Ta2W3Ni (R-3m) by GGA-PBEsol (remark: without LO-TO splitting) -> highest Γ-point phonon frequency 317 cm-1
Mn2HgSeTe2 (Cm) by MACE-MPA-0 (machine-learned potential) (remark: not the ground state; without LO-TO splitting) -> highest Γ-point phonon frequency 191 cm-1
Au4Al3 (I4/mmm) by PET-OMat-S (machine-learned potential) (remark: without LO-TO splitting) -> highest Γ-point phonon frequency 336 cm-1
Ti2Ni (I4/mmm) by GGA-PBEsol (remark: without LO-TO splitting) -> highest Γ-point phonon frequency 328 cm-1
TaRuCo (P63/mmc), uniaxial strain ∥ [0001]: +1.5% by HSE (remark: without LO-TO splitting) -> highest Γ-point phonon frequency 271 cm-1
Ga2AlN2P (Imm2) by PET-MAD-S 1.6 (machine-learned potential) (remark: without LO-TO splitting) -> highest Γ-point phonon frequency 663 cm-1
Sc3CuAl2 (P4/mmm) by SevenNet-l3i5 (machine-learned potential) (remark: without LO-TO splitting) -> highest Γ-point phonon frequency 275 cm-1
ScIn5N6 (P-4m2) by r²SCAN (remark: without LO-TO splitting) -> highest Γ-point phonon frequency 629 cm-1
PbCdSn2Sb4 (I-4) by DFT-LDA (remark: without LO-TO splitting) -> highest Γ-point phonon frequency 171 cm-1
Al7P2As3Sb2 (R3m), ε_biax = +3% in the (10-10) plane by r²SCAN (remark: without LO-TO splitting) -> highest Γ-point phonon frequency 424 cm-1
Heusler MnCo2Sb by GGA-PBEsol (remark: without LO-TO splitting) -> highest Γ-point phonon frequency 240 cm-1
MoP (P-6m2), +2.4% uniaxial strain along [1-100], other dimensions held by HSE (remark: without LO-TO splitting) -> highest Γ-point phonon frequency 413 cm-1 [measured: unstrained MoP (P-6m2): highest zone-centre phonon = 409 cm⁻¹ (single crystal, Raman at room temperature)]